PBEsol gives Al4NPSb2 (R3m, no. 160) (under 1 GPa) a mean atomic volume of 21.4 Å³/atom.
WC gives SnO (tin oxide) (Fm-3m, no. 225) (remark: doubtful: it includes the strain energy of another functional's geometry) an energy relative to the P4/nmm phase of 446.8 meV atom⁻¹.
PBEsol predicts that ordered HfSn0.5Si0.5O4 (I-4m2, no. 119) (biaxially strained by +1% in the (001) plane) has a strain-induced change in total energy of 2.471 meV atom⁻¹ and a half-trace of the in-plane stress tensor (compression negative) of 3.396 GPa.
PBE predicts that hexagonal WSi2 (biaxially strained by -3.6% in the (0001) plane) has a mean atomic volume of 13.0 Å³/atom. Measurements on unstrained WSi2 (I4/mmm) find a volume of 13.48 Å³/atom (diffraction).
PBE gives an isolated sheet of BiSbSTe2 (remark: doubtful) an electron affinity of 5.04 eV.
PBEsol predicts that SnSi2O6 (C222, no. 21) (under 12 GPa) has an electron band mass of 0.50 m0.
r2SCAN gives Cs3CuF5 (P4/mbm) (+3% uniaxial strain along [110], other dimensions held) a net magnetic moment μ of 0.11 μ_B/atom.
r2SCAN predicts that Sn3As5 (tin arsenide) (R3m, no. 160) (under 1 GPa) has a computed electronic band gap of 0.00 eV.
PBE gives KBiNb2O6 (potassium bismuth niobium oxide) (P4/mmm, no. 123) a D_calc of 6.586 g/cm³, a mean NN distance of 2.188 Å, a unit-cell edge length a of 4.043 Å, a length of lattice vector c of 8.173 Å and an average Bi-site bond length (12 nearest neighbors) of 2.856 Å.
PBEsol gives Y2HfGeO7 (Cm, no. 8) (-0.8% [010] uniaxial strain) (remark: without LO-TO splitting) a highest optical phonon frequency at Γ of 886 cm-1.
PBEsol predicts that an isolated sheet of GaS (gallium sulfide) has an average in-plane Young's modulus of the sheet of 82.92 N/m.
PBEsol gives a sheet of TlGaSe2 a computed minimum direct band gap of 0.818 eV.